Computed values

Q: What does MACE-MPA-0 (machine-learned potential) give for MnRh2Pd6 [C2/m] (remark: not the ground state)?
A: The formation enthalpy is -0.1 eV per atom.

Task: estimate the DFT-PBEsol result for a neutral palladium antisite on the arsenic site (4-fold site) in tetragonal Sr2Pd4PAs3 [P-4m2, #115] (supercell of 40 atoms).
Answer: D(E) averaged from about 0.4 eV below to about 0.4 eV above E_F 0.529 states/eV per atom

Q: What does DFT-r2SCAN give for monoclinic ZrS2 (zirconium(IV) sulfide) [C2/m, #12]?
A: The calculated largest gap near E_F is 1.303 eV and the calculated energy gap between occupied and unoccupied states is 1.303 eV.
In the lab, ZrS2 (C6, P-3m1) shows a band gap of 1.68 eV (indirect).

Q: What does PET-OMat-S (machine-learned potential) give for cubic TaAlCu4 [F-43m, #216]?
A: The ν_H is 0.386, the polycrystalline longitudinal sound velocity is 4.697 km s⁻¹, the transverse elastic wave velocity in the polycrystal is 2.025 km s⁻¹ and the Debye temperature (elastic) is 286.7 K.

Task: estimate the DFT-r2SCAN result for N substituting for C (next to 5 Al) in Al4Zr2C5 [R-3m] (1 in 15).
Answer: D(E) averaged from about 0.4 eV below to about 0.4 eV above E_F 0.090 states/eV per atom

Task: estimate the PET-OMat-S (machine-learned potential) result for a neutral lanthanum antisite on the aluminum site (site 2 of 4) in orthorhombic LaCu4Al8 [Immm, #71] (26-atom supercell, referenced to the pure elements).
Answer: defect formation enthalpy ΔH_f 1.7 eV

Task: estimate the DFT-PBEsol result for Ru2NiCu5 [P3m1].
Answer: formation enthalpy 0.2 eV per atom

Q: What does DFT-PBEsol give for orthorhombic ScIn3Bi2O4 [Amm2, #38]?
A: The volume per atom is 18 Å^3/atom.

Q: What does DFT-HSE06 give for a neutral Sb-on-Rh antisite (site 2 of 2) in Rh2Sb [Pnma] (24-atom cell)?
A: The D(E) averaged from about 0.4 eV below to about 0.4 eV above E_F is 0.346 states/eV per atom.

Q: What does GAM give for a magnesium atom occupying an aluminum lattice site (next to 5 As and 1 P) in monoclinic GaAl6P3As4 [C2/m, #12] (substituted fraction x = 1/18)?
A: The D(E) averaged from about 0.4 eV below to about 0.4 eV above E_F is 0.380 states/eV per atom.

Q: What does HSEsol give for the (100) surface of In4GaAs5 [I-4] (9.5 Å film)?
A: The calculated band-gap energy is 1.3 eV.
In the lab, In0.8Ga0.2As (alloy, zinc blende, F-43m) shows a band gap of 0.51 eV (film, 300 K, photoluminescence).

Task: estimate the DFT-PBEsol result for a potassium atom occupying a strontium lattice site in cubic SrAu4In [F-43m, #216] (dopant: K, 12.5%).
Answer: reflectivity at 589 nm 65.21 %, refractive index at a wavelength of 589 nm 1.905, imaginary part of the refractive index at 589 nm 3.669, refractive index at a wavelength of 193 nm 1.329 and imaginary part of the refractive index at 193 nm 1.514

Task: estimate the PET-OMat-S (machine-learned potential) result for a (11-20)-oriented surface of rhombohedral HfTiNi2 [R-3m, #166] (slab thickness = 6.2 Å).
Answer: surface energy σ 1.9 J/m2

Task: estimate the optB88-vdW result for orthorhombic Al4CO4 (aluminum tetraoxycarbide) [Cmc21, #36] (remark: doubtful: it includes the strain energy of another functional's geometry).
Answer: formation enthalpy -2.5 eV per atom
In the lab, it shows a formation enthalpy of -2303 kJ/mol (powder, 298.15 K, vapour pressure measurements).

Task: estimate the DFT-PBEsol result for a (100)-oriented surface of triclinic BaI4 [P-1, #2] (slab thickness = 11.5 Å).
Answer: VBM depth below vacuum 5.9 eV

Q: What does PBEsol+DMFT give for a (10-10)-oriented surface of hexagonal ZrCoC [P-62m, #189] (slab thickness = 10.3 Å)?
A: The max. long-lived d moment (PM state) is 0.560 μ_B, the largest unscreened (instantaneous) d-shell local moment is 1.548 μ_B and the quasiparticle mass enhancement 1/Z is 1.611.

Q: What does WC give for rhombohedral LaYGeSe [R3m, #160]?
A: The calculated band-gap energy is 0.0 eV.

Q: What does DFT-HSE06 give for orthorhombic Mg2HgS3 [Fdd2, #43]?
A: The calculated band-gap energy is 2.8 eV.

Q: What does rMS-RPBEl give for Ag8Au2Sn2Bi3Sb [Fmm2]?
A: The D(E) averaged from about 0.4 eV below to about 0.4 eV above E_F is 0.349 states/eV per atom.

Task: estimate the DFT-PBEsol result for a (11-20)-oriented surface of hexagonal BaSrAu4 [P6/mmm, #191] (slab thickness = 4.8 Å) (remark: doubtful).
Answer: electron work function 4.1 eV

Task: estimate the DFT-PBEsol result for a neutral mercury monovacancy (site 3 of 5) in triclinic MgHg5SeTe5 [P1, #1] (36-atom supercell, referenced to the pure elements).
Answer: defect formation enthalpy ΔH_f 1.6 eV

Task: estimate the DFT-HSE06 result for Na2LiMoO3F3 [R3].
Answer: calculated band-gap energy 5.6 eV

Q: What does DFT-PBEsol give for a (100)-oriented surface of orthorhombic TeSO4 [Ima2, #46] (slab thickness = 9.9 Å)?
A: The calculated band-gap energy is 1.8 eV.

Q: What does DD-r2SCANH give for Cd substituting for Y in M'-YTaO4 [P2/c] (1 in 4)?
A: The calculated energy gap between occupied and unoccupied states is 0.000 eV, the net magnetic moment of the simulation cell (spin only) is 1 μ_B and the highest spin magnetic moment among all atomic sites is 0.332 μ_B.